compound; space group; case; experiment; functional; remark; result
ZrWC; P3m1; -; -; PBE; -; Debye temperature from elastic constants 373.9 K
TiSnS4; P-3m1; substitutional P impurity at the S site (next to 3 Ti), under -1.2% of biaxial strain in the (0001) plane, 1 in 16; -; PBE+D3(BJ); -; "cell parameter a 3.488 Å; c lattice constant 11.15 Å; mean dopant-site bond length (CN = 3) 2.461 Å; change in average atomic volume -2.304 %"
löllingite (FeAs2); -; -; a = 5.3, b = 5.984, c = 2.882 Å (diffraction, on the paper's own axes); PBEsol; -; "cell parameter a 5.243 Å; unit cell dimension b 5.907 Å; c lattice constant 2.840 Å"
Ti4AgCu; P4/mmm; (110) surface, 4.1 Å film; -; r2SCAN+rVV10; -; mean density of states in a window of roughly ±0.2 eV centred on E_F 1.562 states/eV per atom
HfSnGe2O8; I-4; neutral interstitial H, 24-atom cell; -; PBEsol; -; "calculated max. energy gap near E_F 1.963 eV; calculated HOMO-LUMO energy gap ΔE_HL 0.000 eV"
NaMnP; P4/nmm; neutral antisite Mn on the Na sublattice, 24-atom cell; -; PBEsol; -; "mean density of states in a window of roughly ±0.4 eV centred on E_F 0.560 states/eV per atom; spin polarization P close to the Fermi level -21.81 %; total magnetic moment per cell 14.91 Bohr magnetons; largest local magnetic moment (spin contribution) 2.949 Bohr magnetons"
ordered Ga1.5Al0.5O3; R3; substitutional Ge impurity at the Ga site (site 1 of 3), 1 in 12; -; r²SCAN; -; "cell parameter a 4.949 Å; c lattice constant 13.38 Å; mean dopant-site bond length (CN = 6) 2.053 Å; change in average atomic volume 1.231 %"
Ta2VC3; I4/mmm; neutral missing C atom (next to 5 Ta and 1 V), 30-atom cell, from the pure elements; -; SevenNet-0 (machine-learned potential); -; defect formation enthalpy ΔH_f 0.36 eV
GeSi2N4; Pm; neutral N vacancy (site 2 of 8), 28-atom cell; -; PBE+D3(BJ); doubtful: the moment doesn't fit the electron count, so bands are partly filled on this k-mesh; "total magnetic moment per cell 0.860 Bohr magnetons; largest local magnetic moment (spin contribution) 0.129 Bohr magnetons"
HfNbCN; P-6m2; (11-20) surface, 5.6 Å film; -; PBE; -; vacuum work function 2.86 eV
ordered Sn0.5Ge0.5Se0.5Te0.5; R3m; (11-20) surface, 14.9 Å film; -; HSE06; -; E_vac − E_CBM 4.08 eV
Ga2Al2NP3; C2; O substituting for N, 1 in 4; -; PBE; doubtful; "total magnetic moment per cell 0.218 Bohr magnetons; largest local magnetic moment (spin contribution) 0.021 Bohr magnetons"